tetragonal NaHf2RuBi2 in P4/mmm, No. 123
functional: r2SCAN meta-GGA
enthalpy of formation: -0.38 eV atom⁻¹

trigonal CsHf2Zr2N5 in P-3m1, No. 164
functional: r2SCAN+rVV10
enthalpy of formation: -1.70 eV atom⁻¹

ScZrN2 in Cmmm
functional: DFT (PBEsol)
enthalpy of formation: -2.04 eV atom⁻¹

orthorhombic NaAB in Pbca, No. 61
functional: r2SCAN+rVV10
enthalpy of formation: -0.42 eV atom⁻¹

rhombohedral lutetium sesquisulfide in R-3m, No. 166
functional: r2SCAN+D4
enthalpy of formation: -2.25 eV atom⁻¹

Ni5FeO6 in C2/m
functional: r2SCAN+U
enthalpy of formation: -1.26 eV atom⁻¹

tetragonal WPt4 in I4/m, No. 87
functional: r2SCAN meta-GGA
enthalpy of formation: -0.28 eV atom⁻¹

Co5Cu3Al7Si in R3m
functional: r2SCAN meta-GGA
enthalpy of formation: -0.37 eV atom⁻¹

Rb4P2S6 in P21/c
functional: r2SCAN+rVV10
enthalpy of formation: -1.13 eV atom⁻¹

VCuSi in P4/nmm
functional: r2SCAN meta-GGA
enthalpy of formation: -0.32 eV atom⁻¹

tetragonal SrLaAlGeO6 in P4/nmm, No. 129
functional: r2SCAN meta-GGA
enthalpy of formation: -3.05 eV atom⁻¹

Ac2Ti2O7 in Fd-3m
functional: r2SCAN+U
enthalpy of formation: -3.52 eV atom⁻¹

monoclinic PbSn3Mo4O16 in Pm, No. 6
functional: r2SCAN meta-GGA
enthalpy of formation: -1.89 eV atom⁻¹

monoclinic Ba2Be2HfO6 in C2/m, No. 12
functional: r2SCAN meta-GGA
enthalpy of formation: -3.23 eV atom⁻¹

uzonite (tetraarsenic pentasulfide)
functional: r2SCAN+rVV10
enthalpy of formation: -0.16 eV atom⁻¹

trigonal Pd6Pt3AsTe17 in P3m1, No. 156
functional: r2SCAN meta-GGA
enthalpy of formation: -0.36 eV atom⁻¹

rhombohedral HfZrC in R3m, No. 160
functional: r2SCAN meta-GGA
enthalpy of formation: -0.73 eV atom⁻¹

Nb3SbSe6 in P6322
functional: r2SCAN+rVV10
enthalpy of formation: -0.85 eV atom⁻¹

hexagonal Ti2Mo4ZnGeC4 in P-6m2, No. 187
functional: r2SCAN meta-GGA
enthalpy of formation: -0.41 eV atom⁻¹

rhombohedral YZr3N4 in R-3m, No. 166
functional: r2SCAN meta-GGA
enthalpy of formation: -1.95 eV atom⁻¹

cubic Ni7MnO8 in Fm-3m, No. 225
functional: r2SCAN+U
enthalpy of formation: -1.32 eV atom⁻¹

monoclinic Ir3OsSb3Te2S3 in P21, No. 4
functional: r2SCAN+rVV10
enthalpy of formation: -0.44 eV atom⁻¹

orthorhombic carborundum in Cmc21, No. 36
functional: r2SCAN meta-GGA
enthalpy of formation: -0.26 eV atom⁻¹
expt.: SiC (F-43m): formation enthalpy -73.1 kJ/mol, or -0.379 eV per atom (give or take 0.033, at 298 K)

orthorhombic Ta4ReN3 in Amm2, No. 38
functional: r2SCAN meta-GGA
enthalpy of formation: -0.99 eV atom⁻¹